compound; space group; case; functional; remark; result; experiment
LuYAl2O6; Imm2; -; DFT-PBEsol; -; bulk modulus 200 GPa; -
ilmenite-type MnNiO3; R-3, No. 148; uniaxially strained by +4.5% along [1-100]; PW91; not the ground state; net moment 1.00 μB per atom; unstrained MnNiO3 (ilmenite, R-3): saturation moment per atom 0.14 μB (approximate, per formula unit)
MgZnO2; R3m; at 8 GPa; DFT-PBE; -; volume 11.8 Å³ per atom; -
CsCl-type cobalt monoaluminide; -; -; DFT-PBE; -; "Poisson's ratio (Hill average) 0.244; longitudinal speed of sound in a polycrystal 7.286 km/s; transverse speed of sound in a polycrystal 4.241 km/s; elastic Debye temperature 618.7 K"; Debye temperature 630 K (calorimetric, adiabatic low-temperature calorimetry)
pyrite-type ruthenium(IV) sulfide; -; uniaxially strained by -4.5% along [111]; DFT-PBE; -; "hole mass (harmonic mean over directions) 1.014 m_e; energy relative to the unstrained cell 24.03 meV/atom; uniaxial stress, positive in tension -11.09 GPa"; -
cubic AuIn2; Fm-3m, No. 225; +0.5% (001) biaxial strain; MACE-MPA-0 (machine-learned potential); -; volume 25.1 Å³ per atom; unstrained AuIn2 (Fm-3m): volume 22.91 Å³/atom (diffraction)
KLaRu2Se6; P4/mmm; -; DFT-PBEsol; doubtful; net moment 0.19 μB per atom; -
CaFCl; P4/nmm; +0.75% biaxial strain in the (001) plane; r²SCAN+D3(BJ); -; "energy relative to the unstrained cell 0.401 meV/atom; mean in-plane stress, positive in tension 0.641 GPa"; -
trigonal Pt2Ge3; P-3m1, No. 164; -; WC; doubtful: it includes the strain energy of another functional's geometry; energy of formation -0.25 eV per atom; -
cubic Ni2CuSn; Fm-3m, No. 225; -; DFT-PBEsol; -; volume 12.8 Å³ per atom; volume 13.05 Å³/atom (diffraction)
monoclinic LiNiP2O7; C2, No. 5; +0.8% (100) biaxial strain; DFT-r2SCAN; -; "largest spin moment on one atom 1.004 μB; energy relative to the unstrained cell 0.902 meV/atom; mean in-plane stress, positive in tension 1.759 GPa; density of states within about 0.4 eV of the Fermi level 0.298 states/eV per atom; spin polarisation near the Fermi level 17.23 %"; -
trigonal InScAl2N4; P3m1, No. 156; -1% (10-10) biaxial strain; DFT-PBE; -; mean electron mass 0.27 electron masses; -